{"compound": "Au1 Li2 Sb1", "space_group": "F-43m", "system": "+1.5% [110] uniaxial strain", "method": "GGA-PBEsol", "cell volume per atom [A^3/atom]": 17.3, "experiment": "unstrained Au1 Li2 Sb1 (F-43m): volume = 16.71 Å³/atom (diffraction)"}
{"compound": "MgCN2 (magnesium cyanamide)", "space_group": "R-3m", "system": "-1% [0001] uniaxial strain", "method": "vdW-DF-cx", "cell volume per atom [A^3/atom]": 11.1}
{"compound": "Ba1 H1 I1 O1", "space_group": "P6_3mc", "method": "r²SCAN", "cell volume per atom [A^3/atom]": 26.5}
{"compound": "F6 K1 Mn1 V1", "space_group": "P312", "system": "(0001) in-plane biaxial strain of -3%", "method": "r²SCAN", "cell volume per atom [A^3/atom]": 15.7}
{"compound": "In2 Nb1 Ni12 V1", "space_group": "I4/mmm", "method": "r²SCAN", "cell volume per atom [A^3/atom]": 12.0}
{"compound": "TlIH6", "space_group": "R-3m", "method": "GGA-PBEsol", "cell volume per atom [A^3/atom]": 11.5}
{"compound": "monoclinic aluminum niobate", "system": "-0.8% [010] uniaxial strain", "method": "PET-OMat-S (machine-learned potential)", "cell volume per atom [A^3/atom]": 12.2}
{"compound": "2H-tantalum disulfide", "system": "+2.4% [1-100] uniaxial strain", "method": "optB88-vdW", "cell volume per atom [A^3/atom]": 19.8, "experiment": "unstrained TaS2 (P63/mmc): volume = 19.18 Å³/atom (diffraction)"}
{"compound": "Cd1 Ga1 Mg1 Ti1", "space_group": "Pmmm", "system": "(010) in-plane biaxial strain of -1.5%", "method": "vdW-DF2", "cell volume per atom [A^3/atom]": 19.0}
{"compound": "Ba3 Bi2 C7", "space_group": "I4/mmm", "method": "GGA-PBEsol", "cell volume per atom [A^3/atom]": 18.9}
{"compound": "BaAl2S4 (barium thioaluminate)", "space_group": "I422", "method": "GGA-PBEsol", "cell volume per atom [A^3/atom]": 24.8}
{"compound": "Ge1 Se3 Tl2", "space_group": "P-1", "method": "GGA-PBEsol", "cell volume per atom [A^3/atom]": 28.2}
{"compound": "Cu3 Pt4", "space_group": "I4/mmm", "method": "GGA-PBEsol", "cell volume per atom [A^3/atom]": 13.5}
{"compound": "Fe1 Ga5 Os4", "space_group": "P4/mmm", "system": "(110) in-plane biaxial strain of -1.6%", "method": "GGA-PBEsol", "cell volume per atom [A^3/atom]": 13.1}
{"compound": "Cl2 Cr1 H4 O2", "space_group": "C2/m", "system": "ferromagnetic alignment", "method": "GGA-PBEsol", "cell volume per atom [A^3/atom]": 12.7}
{"compound": "Hf2 O8 Ti1 V1", "space_group": "C222", "method": "r²SCAN", "cell volume per atom [A^3/atom]": 12.5}
{"compound": "As1 C1 Mo3", "space_group": "Cmcm", "system": "(001) in-plane biaxial strain of +0.5%", "method": "r²SCAN", "cell volume per atom [A^3/atom]": 13.7}
{"compound": "Al4 As3 Ga2 Sb3", "space_group": "P3m1", "method": "MACE-MPA-0 (machine-learned potential)", "cell volume per atom [A^3/atom]": 26.4}
{"compound": "Co2 Fe4 Pd1", "space_group": "I4mm", "system": "(110) in-plane biaxial strain of +1.6%", "method": "MACE-MPA-0 (machine-learned potential)", "cell volume per atom [A^3/atom]": 12.6}
{"compound": "B3 In1 N3 P1", "space_group": "Imm2", "method": "rev-vdW-DF2", "cell volume per atom [A^3/atom]": 13.4}
{"compound": "C2H7N3O2", "space_group": "P-1", "method": "r2SCAN+D3(BJ)", "cell volume per atom [A^3/atom]": 7.6, "experiment": "volume = 7.98 Å³/atom (293 K, diffraction)"}
{"compound": "Al1 B1 N2", "space_group": "P-4m2", "system": "(110) in-plane biaxial strain of +1.5%", "method": "GGA-PBEsol", "cell volume per atom [A^3/atom]": 8.2}
{"compound": "TiTaCo5Pt", "space_group": "Pmm2", "method": "PET-OMat-S (machine-learned potential)", "cell volume per atom [A^3/atom]": 12.4}
{"compound": "TiW4Si3C8", "space_group": "P3m1", "method": "GGA-PBEsol", "cell volume per atom [A^3/atom]": 11.8}
{"compound": "Bi5 S4 Sb1 Te5", "space_group": "P3m1", "method": "rev-vdW-DF2", "cell volume per atom [A^3/atom]": 30.3}
{"compound": "SnPtSSe3", "space_group": "P3m1", "method": "r2SCAN+D3(BJ)", "cell volume per atom [A^3/atom]": 22.9}
{"compound": "Cl1 Cu2 N1", "space_group": "P-6m2", "method": "GGA-PBEsol", "cell volume per atom [A^3/atom]": 15.4}
{"compound": "Br6 Fe1 Na1 Rb2", "space_group": "Immm", "system": "ferromagnetic alignment", "method": "LDA+U", "cell volume per atom [A^3/atom]": 28.8}
{"compound": "Mo1 N2 Ta3", "space_group": "P3m1", "system": "(0001) in-plane biaxial strain of +3%", "method": "r2SCAN+SOC", "cell volume per atom [A^3/atom]": 13.4}
{"compound": "LaP2 (lanthanum diphosphide)", "space_group": "Fm-3m", "method": "r²SCAN", "cell volume per atom [A^3/atom]": 26.6, "experiment": "LaP2 (Cc): volume = 22.77 Å³/atom (diffraction)"}
{"compound": "C3H5Sb3O8", "space_group": "Cmc2_1", "method": "rVV10", "cell volume per atom [A^3/atom]": 11.3}
{"compound": "face-centered cubic argon", "system": "at 6 GPa", "method": "DFT-LDA", "cell volume per atom [A^3/atom]": 22.2}